DFT results

crystal  space group  measured  method  result
Nb<sub>2</sub>WMoSi<sub>8</sub>  #35  -  r2SCAN  crystallographic density D<sub>x</sub> 6.824 g/cm3; mean NN distance 2.633 Å; a 4.592 Å; b-axis lattice constant 7.984 Å; cell parameter along the c axis 9.163 Å; average Nb-site bond length (10 nearest neighbors) 2.659 Å
Ti<sub>2</sub>ZrN<sub>3</sub>  #164  -  PBE  crystallographic density D<sub>x</sub> 6.067 g/cm3; mean NN distance 2.181 Å; a 3.030 Å; cell parameter along the c axis 15.77 Å; average Ti-site bond length (6 nearest neighbors) 2.161 Å
VRe4  Fmmm  -  PBE  crystallographic density D<sub>x</sub> 17.98 g/cm3; mean NN distance 2.626 Å; a 3.034 Å; b-axis lattice constant 4.435 Å; cell parameter along the c axis 21.85 Å; avg. 1NN shell distance (Re site) 2.792 Å
B2 RuAl  Pm-3m  density = 7.95 g/cm³ (B2), a = 2.992 Å (diffraction)  LDA  crystallographic density D<sub>x</sub> 8.216 g/cm3; mean NN distance 2.562 Å; a 2.958 Å; average Al-site bond length (8 nearest neighbors) 2.562 Å
In<sub>3</sub>NAs<sub>2</sub>  #119  -  PBEsol  crystallographic density D<sub>x</sub> 6.044 g/cm3; mean NN distance 2.430 Å; a 4.058 Å; cell parameter along the c axis 16.96 Å; avg. 1NN shell distance (In site) 2.430 Å
GaAlNAs  #6  -  PBE  crystallographic density D<sub>x</sub> 4.652 g/cm3; mean NN distance 2.107 Å
In<sub>4</sub>AlP<sub>4</sub>Bi  #8  -  PBE  crystallographic density D<sub>x</sub> 4.954 g/cm3; mean NN distance 2.546 Å; a 22.23 Å; b-axis lattice constant 4.240 Å; cell parameter along the c axis 6.043 Å; angle β between the conventional lattice vectors a and c 105.4 deg
MgZnTi<sub>2</sub>O<sub>6</sub>  #146  -  PBE  crystallographic density D<sub>x</sub> 4.410 g/cm3; mean NN distance 1.915 Å; a 5.108 Å; cell parameter along the c axis 14.07 Å; average Zn-site bond length (6 nearest neighbors) 2.160 Å
Zn<sub>3</sub>H<sub>4</sub>O<sub>5</sub>  #164  -  rev-vdW-DF2  crystallographic density D<sub>x</sub> 4.520 g/cm3; mean NN distance 1.361 Å; a 3.165 Å; average Zn-site bond length (6 nearest neighbors) 2.137 Å
MoTi3Si4  Pmmm  -  PBEsol  crystallographic density D<sub>x</sub> 5.156 g/cm3; mean NN distance 2.564 Å; a 3.496 Å; b-axis lattice constant 4.309 Å; cell parameter along the c axis 7.523 Å; average Mo-site bond length (12 nearest neighbors) 2.735 Å
InGaO3  C2/m  -  PBEsol  crystallographic density D<sub>x</sub> 6.668 g/cm3; mean NN distance 1.972 Å; a 11.23 Å; b-axis lattice constant 3.150 Å; cell parameter along the c axis 6.758 Å; angle β between the conventional lattice vectors a and c 104.3 deg
WO2  P21/c  density = 10.8 g/cm³, a = 4.86, c = 2.77 Å (distorted rutile, rutile-type subcell of distorted form, on the paper's own axes)  r2SCAN  crystallographic density D<sub>x</sub> 11.91 g/cm3; mean NN distance 2.033 Å; a 4.811 Å; b-axis lattice constant 4.533 Å; cell parameter along the c axis 5.730 Å; angle β between the conventional lattice vectors a and c 105.6 deg
lithium nitrate  #160  LiNO3 (R-3c): density = 2.4 g/cm³ (298 K)  r2SCAN  crystallographic density D<sub>x</sub> 2.089 g/cm3; mean NN distance 1.406 Å; a 4.944 Å; cell parameter along the c axis 7.767 Å; average Li-site bond length (9 nearest neighbors) 2.558 Å
HfZr3Se8  R-3m  -  PBE  crystallographic density D<sub>x</sub> 6.295 g/cm3; mean NN distance 2.844 Å; a 4.655 Å; cell parameter along the c axis 45.71 Å; average Se-site bond length (4 nearest neighbors) 2.853 Å
Lu<sub>2</sub>Ge<sub>2</sub>O<sub>5</sub>  #164  -  rVV10  crystallographic density D<sub>x</sub> 7.302 g/cm3; mean NN distance 2.292 Å; a 3.433 Å; cell parameter along the c axis 12.82 Å
K<sub>2</sub>PbSnCl<sub>6</sub>  #123  -  PBE  crystallographic density D<sub>x</sub> 2.850 g/cm3; mean NN distance 3.030 Å; a 5.639 Å; cell parameter along the c axis 11.30 Å; average Cl-site bond length (2 nearest neighbors) 2.821 Å